Calculated properties

Compound	Space group	System	Method	Remark	Cell volume per atom [Å3/atom]	experimental value
ilmenite nickel titanium trioxide	R-3	at 12 GPa	rigid-ion Morse (force field)	-	9.8	NiTiO3 (R-3) at ambient pressure: volume = 10.08 Å³/atom (diffraction)
Y2O2Te (yttrium oxytelluride)	I4/mmm	-	r²SCAN	-	19.2	-
TiGeO4	I-4	+0.75% biaxial strain in the (001) plane	r²SCAN	-	20.7	-
In2AlSb3	Imm2	+1% uniaxial strain along [100]	r²SCAN	-	27.1	-
LiO2Br	P4_2/ncm	+2.4% biaxial strain in the (001) plane	HSE06+D3	-	14.5	-
rutile GeO2	P42/mnm	-	r²SCAN	-	9.4	volume = 9.26 Å³/atom (diffraction)
Co2IrSi2	P3m1	-	PET-OMat-S (machine-learned potential)	-	13.6	-
NaKRbSb	P6_3mc	-	LC-ωPBE	-	38.7	-
SnZn3Se4	I-42m	-	r²SCAN	-	26.0	-
Al3PAs2	I-4m2	-	GFN1-xTB (tight binding)	-	21.5	-
hexaiodobenzene (periodobenzene)	-	-2.25% biaxial strain in the (001) plane	r2SCAN+D3(BJ)	-	24.6	unstrained C6I6 (P21/c): volume = 25.07 Å³/atom (100 K, diffraction)
AlRu9	P-6m2	-	GFN1-xTB (tight binding)	-	13.9	-
H4Hg2As2BrCl	Pmm2	-	rev-vdW-DF2	-	21.4	-
C4H3BrN2	P2_1/c	-	PET-OMat-S+D3(BJ) (machine-learned potential)	-	12.3	volume = 12.61 Å³/atom (193 K, diffraction)
CsPdC2N2Br	I4/mmm	-	HSE	-	26.8	-
CuAgCl6	R-3	at 1.5 GPa	GGA-PBEsol	-	20.4	-
NiPt2Fe3	C2/m	at 6 GPa	r²SCAN	-	12.8	-
Co3Fe7	P3m1	-	GGA-PBEsol	doubtful: it relaxed to a cell whose proportions differ from the given one's by over 8%	10.0	-
Li3SbS4 (lithium tetrathioantimonate)	I4/mmm	at 3 GPa	r²SCAN	-	16.7	-
NaLi2AgI4	I-42m	-	r²SCAN	-	36.2	-
Zn4Cd3HgTe8	R3m	-	r²SCAN	-	31.9	-
Mn9Dy5As7	P-6	-	GGA-PBE	-	16.8	-
Al3Cu4Ti	P4/mmm	-	r²SCAN	-	13.2	-
MnAsS4	C2/m	spins parallel	rev-vdW-DF2	-	18.9	-
In3Ga5As8	R3m	at 2 GPa	GGA-PBEsol	-	24.0	-
ZrPdSi	P-62m	-	GGA-PBEsol	-	16.1	-
RhAgNa2Cl6	Fm-3m	-	HSE	-	24.6	-
C8H6I4	P-1	-	HSE06+D3(BJ)	-	16.3	-
SnAu3	Pmmn	-	GGA-PBEsol	-	18.5	-
MoZn	I4/mmm	-	r2SCAN+rVV10	-	14.7	-
Sb3Ga3N5As	P3m1	-	rev-vdW-DF2	-	17.6	-
Sn4CuAg2Ni	C2/m	-	SevenNet-l3i5 (machine-learned potential)	-	21.3	-